Calculated properties

Crystal & Space group & Case & Method & Remark & Result & experiment \\
\hline
InAgCa2 & Fm-3m & - & HSE & - & stiffness matrix element C44 32.66 GPa; ν_H 0.281; speed of sound (longitudinal, polycrystalline) 3.652 km s⁻¹; polycrystalline transverse sound velocity 2.017 km s⁻¹; elastic Debye temperature θ_D 221.6 K & - \\
HgZnTe2 & I-42d & - & HSE & - & lowest q = 0 optical phonon frequency ν_opt (minus sign if imaginary) 30.71 cm⁻¹ & - \\
Ge5S2Te3 & Cm & - & HSE & - & computed VBM–CBM gap 0.82 eV & - \\
PbSrS2 & R-3m & - & DFT-LDA & - & V/N 25.8 Å³ per atom & - \\
ScAgTe2 & P3m1 & - & PET-OMat-S (machine-learned potential) & - & V/N 29.7 Å³ per atom & - \\
Pb3CdTe4 & Pmmm & +2% biaxial strain in the (001) plane, other dimensions held & PET-OMAD-S (machine-learned potential) & - & lowest q = 0 optical phonon frequency ν_opt (minus sign if imaginary) -45.13 cm⁻¹ & - \\
Ba2GaSbO6 & Fm-3m & - & WC & - & V/N 13.3 Å³ per atom & - \\
FeV & P2_1/m & - & DFT-LDA & not the ground state & DOS near E_F (about ±0.2 eV) 1.183 states/eV per atom; average v_F 2.662 10⁵ m/s; spin polarization P close to the Fermi level 43.43 %; maximum site-projected spin moment 1.584 μB & FeV (CsCl type, ordered, Pm-3m): ordered moment 1.14 μB (for Fe, approximate, derived from sublattice moments of 80% ordered sample) \\
hexagonal SnPt & - & - & HISS & - & lowest q = 0 optical phonon frequency ν_opt (minus sign if imaginary) 81.50 cm⁻¹ & - \\
Ru & R-3m & - & GGA-PBEsol & - & basal-plane ρ_e-ph at 300 K 8.594 μΩ·cm; phonon-limited resistivity along the c axis at 300 K 18.51 μΩ·cm; λ 0.554; electron mean free path λ (300 K) 6.407 nm & Ru (P63/mmc): electron–phonon coupling constant 0.38 (by McMillan's formula, from Tc and Debye temperature with mu* = 0.13); Ru (hcp, P63/mmc): resistivity 5.82 μΩ cm (along c, 300 K); Ru (hexagonal, P63/mmc): resistivity 7.3 μΩ cm (single crystal, in the basal plane, 298 K) \\
VHf2SSe5 & P3m1 & lattice fixed to that of Hf2SnSSe5 & EV93 & - & net spin moment 0.11 μB/atom & - \\
InCuTe2 & R3m & - & HSE & doubtful: it includes the strain energy of another functional's geometry & formation energy -0.37 eV atom⁻¹ & InCuTe2 (I-42d): formation enthalpy -107.1 kJ/mol \\
Si2CSn & Fmm2 & +1.5% biaxial strain in the (010) plane & r²SCAN & - & V/N 19.1 Å³ per atom & - \\
Ag2Pt5Pd & Immm & -0.8% [001] uniaxial strain & rMS-RPBEl & - & DOS near E_F (about ±0.2 eV) 0.946 states/eV per atom; strain energy 0.480 meV/atom; uniaxial stress σ (positive in tension) -1.220 GPa & - \\
YC8 & P6/mmm & - & RPA@r²SCAN & - & formation energy 0.02 eV atom⁻¹ & - \\
SrMg3SnN4 & Cm & +2.25% biaxial strain in the (001) plane & SevenNet-0 (machine-learned potential) & - & strain energy 6.362 meV/atom; average in-plane normal stress (+ tensile, − compressive) 2.823 GPa & - \\